Calculated properties

Formula; Space group; System; Functional; Remark; Result; lab value
hcp Re; P63/mmc; -; MACE-MPA-0 (machine-learned potential); -; atomic volume 15 Å³/atom; volume = 14.71 Å³/atom (diffraction)
cubic perovskite BaTiO3; -; -; hybrid DFT (HSE06); -; calculated smallest direct gap 3.261 eV; band gap = 3.41 eV (thermal gap from high-temperature equilibrium conductivity (above 600 C), conductivity minimum vs PO2)
I-AuBr; I41/amd; +2% biaxial strain in the (110) plane; HSE06@PBE; -; calculated smallest direct gap 2.378 eV; -
Ni2In-type BaH2; -; -; SevenNet-l3i5+D3(BJ) (machine-learned potential); -; ΔHf -0.5 eV/atom; BaH2 (Pnma): formation enthalpy = -178.7 kJ/mol (single crystal, 298 K)
MgCl2; Ibam; -; DFT-LDA; doubtful; hole effective mass mh* harmonically averaged over directions 1.165 m0; -
AlCu; Pmmn; biaxially strained by +1.2% in the (010) plane; EAM (force field); doubtful: it relaxed to a cell whose proportions differ from the given one's by over 8%; atomic volume 15 Å³/atom; unstrained AlCu (C2/m): volume = 14.03 Å³/atom (diffraction)
NbAs; I4_1md; biaxially strained by -1% in the (110) plane; DFT (PBEsol); -; "cell parameter a 3.430 Å; lattice constant c 11.48 Å; ρ 8.256 g/cc; average nearest-neighbour interatomic distance 2.581 Å; distance from niobium to the closest atom in its first coordination shell 2.581 Å; largest Nb–ligand distance in the first coordination shell 2.613 Å"; "unstrained NbAs (I41md): a = 3.449, c = 11.665 Å; unstrained NbAs (tetragonal, I41md): density = 7.93 g/cm³"
ordered ScTa0.5Nb0.5O4; P2; applied [010]–[100] shear of +6.75%; DFT (r2SCAN); -; "average nearest-neighbour interatomic distance 1.942 Å; distance from oxygen to the closest atom in its first coordination shell 1.862 Å; largest O–ligand distance in the first coordination shell 2.304 Å"; -
TaNb2C3; P-3m1; ε_[0001] = +3.6%, uniaxial; DFT (r2SCAN); -; N(E) within ~0.2 eV of EF 0.331 states/eV per atom; -
Heusler LiAg2Sn; -; -; rVV10; -; atomic volume 19 Å³/atom; volume = 17.90 Å³/atom (293 K, diffraction)
Pd2SeTe; P-6m2; -; LAK; -; N(E) within ~0.2 eV of EF 0.524 states/eV per atom; -
ZrIrSi; Pnma; -; DFT (r2SCAN); doubtful: it includes the strain energy of another functional's geometry; ΔHf -1.2 eV/atom; -
Cd3ZnTe4; P3m1; -; DFT-LDA; doubtful: it includes the strain energy of another functional's geometry; ΔHf -0.3 eV/atom; -
rhombohedral GeSe; -; -; GW (G0W0 from PBE); doubtful: the step to a band edge, which was taken from another method's bands, may not hold here; calculated energy band gap 0.2 eV; GeSe (orthorhombic, Pnma): band gap = 1.1 eV (indirect)
ScInGaN3; Imm2; (001) biaxial strain, ε∥ = +2.4%, ε⊥ = 0; SCAN; -; calculated energy band gap 1.3 eV; -
CrWVO6; P-42_1m; -; DFT (r2SCAN); -; magnetic moment 0.6 Bohr magnetons per atom; -
GePb3C4; R3m; at 15 GPa; DFT (PBE); -; N(E) within ~0.2 eV of EF 0.155 states/eV per atom; -
Sn2CS2; I4/mmm; -; DFT (PBE); doubtful: it includes the strain energy of another functional's geometry; ΔHf 0.6 eV/atom; -
CsBa2AsBr2; P-6m2; biaxially strained by -1.5% in the (0001) plane; PET-OMAD-S+D3(BJ) (machine-learned potential); -; atomic volume 37 Å³/atom; -
Ag2S; Cmcm; biaxially strained by -1.2% in the (100) plane; PBE0; -; calculated smallest direct gap 2.480 eV; unstrained Ag2S (P21/c): band gap = 1.0 eV (300 K)
AlNb; P4/mmm; on the lattice of AlMn; DFT (r2SCAN); doubtful; mean magnitude of the group velocity on the Fermi surface 7.244 10⁵ m/s; -
CsKZnSe2; P-4m2; -; DFT (PBEsol); -; electron effective mass m* 0.29 m0; -
Cd2HgS3; P3m1; +2% biaxial strain in the (0001) plane, other dimensions held; PBEsol0; -; calculated smallest direct gap 1.791 eV; -
Pb3ZrTi2O9; Cmm2; -; DFT (PBEsol); doubtful: it includes the strain energy of another functional's geometry; ΔHf -2.5 eV/atom; -